With r2SCAN meta-GGA, we obtain for orthorhombic Mg₂PAs₃ in Cmc2₁ a calculated bandgap of 0.90 eV.
With DFT-LDA, we obtain for C4H7BrINS2 in Cc (at 12 GPa) a calculated bandgap of 2.01 eV.
With DFT (PBEsol), we obtain for triclinic Sn₂GeTeSe₃ in P1 (P1 site ordering, fraction of unlike pairs = 46%) a calculated bandgap of 0.00 eV.
Calculations on trigonal AgLaPt₂Al₂ in P3̄m1 (at the lattice parameters of MgLaPt₂Al₂) with DFT (PBEsol) yield a calculated bandgap of 0.00 eV.
Calculations on monoclinic HfSn₂S₅Se in Cm with r²SCANh yield a calculated bandgap of 1.43 eV.
With HISS, we obtain for orthorhombic NbAg₂ in Immm (at the lattice parameters of NbPt₂) a calculated bandgap of 0.00 eV.
With MS-PBEl, we obtain for trigonal Ca₂Al₂Te₅ in P3̄m1 (+1.6% biaxial (0001) strain at constant perpendicular cell length) a calculated bandgap of 0.68 eV.
With N12, we obtain for orthorhombic Ni₂CuIn₅ in Imm2 (under 16 GPa pressure) a calculated bandgap of 0.00 eV.
Calculations on trigonal InSbS₃ in P3m1 with r²SCAN+D3(BJ) yield a calculated bandgap of 1.04 eV.
Calculations on rhombohedral MgHg₃Te₄ in R3m with r²SCAN0 yield a calculated bandgap of 1.14 eV.
Calculations on Y2Ni2Zn in Immm (+0.75% shear strain between [100] and [010]) with vdW-DF2 yield a calculated bandgap of 0.00 eV.
Calculations on tetragonal FeRh₄AuGa₂ in P4/mmm ((001)-plane biaxial strain: -3%) with HSE06 hybrid DFT yield a calculated bandgap of 0.00 eV.
With DFT-LDA, we obtain for BSe in F-43m a calculated bandgap of 0.00 eV.
With HSE06 hybrid DFT, we obtain for tetragonal Hf₂PdAs₄ in P4̄m2 a calculated bandgap of 0.00 eV.
Calculations on triclinic Lu₂ScAgO₆ in P1̄ with MVS yield a calculated bandgap of 1.13 eV.
Calculations on RaAg2SiS4 in I222 (+2.4% shear strain between [010] and [001]) with HSE06 hybrid DFT yield a calculated bandgap of 2.05 eV.
With evGW@r²SCAN, we obtain for Mg2HgZnTe4 in Cm a calculated bandgap of 2.26 eV.
Calculations on rhombohedral W₄Cr₉ in R3̄m ((0001)-plane biaxial strain: -1.6%) with r2SCAN meta-GGA yield a calculated bandgap of 0.00 eV.
With HSE06 hybrid DFT, we obtain for orthorhombic TiNbRh₆In₄ in Cmmm a calculated bandgap of 0.00 eV.
Calculations on triclinic C₃I₆ in P1̄ (at the lattice parameters of C₃Br₆) with SOGGA (remark: doubtful: the gap is so narrow that the bands may be crossed or inverted) yield a calculated bandgap of 0.13 eV.
With PBEsol+DMFT, we obtain for trigonal Ir₂CoPdSi₂ in P3m1 a calculated bandgap of 0.00 eV.
With DFT (PBEsol), we obtain for AgAlZr2O6 in Pmm2 a calculated bandgap of 1.58 eV.
With PBEsol+DMFT, we obtain for orthorhombic Ta₅VCo₁₀ in Immm ((001)-plane biaxial strain: +1.5%) a calculated bandgap of 0.00 eV.
In experiments on GaS (3-layer polytype, R-3m), the band gap is 2.55 eV (film, room-temperature photoluminescence). Calculations on rhombohedral GaS in R3̄m ((101̄0)-plane biaxial strain: -1%) with HSE06+D3 yield a calculated bandgap of 2.49 eV.
With TPSS, we obtain for cubic LuVF₆ in Fm3̄m a calculated bandgap of 0.00 eV.
With HSE06 hybrid DFT, we obtain for triclinic BiPTe₂S₄ in P1 a calculated bandgap of 1.71 eV.
Calculations on tetragonal Ca₂MgPt₄Ge₃ in P4̄m2 ((110)-plane biaxial strain: -2%) with HSE06 hybrid DFT yield a calculated bandgap of 0.00 eV.
As measured, Ti3Pt (Pm-3n) has a band gap of 0 eV (A15, a metal, no gap). Calculations on A15 Ti₃Pt with PBEsol+DMFT yield a calculated bandgap of 0.00 eV.
Calculations on trigonal Al₃B₅Sb₅As₃ in P3m1 with HSE06 hybrid DFT yield a calculated bandgap of 0.00 eV.
Calculations on monoclinic B₂SbAs in Cm (Cm site ordering, fraction of unlike pairs = 50%) with GW (G0W0 from HSE06) yield a calculated bandgap of 1.36 eV.
Experimentally, unstrained Cu2CdGeS4 (wurtz-stannite, Pmn21) has a band gap of 2.0 eV (300 K, average or recommended value). With HSE06 hybrid DFT, we obtain for wurtzite-stannite Cu₂CdGeS₄ in Pmn2₁ ((010)-plane biaxial strain: -0.5%) a calculated bandgap of 1.81 eV.
Calculations on monoclinic Ta₄MoRuC₂N₄ in Cm ((001)-plane biaxial strain: +0.5%) with HSE06 hybrid DFT yield a calculated bandgap of 0.00 eV.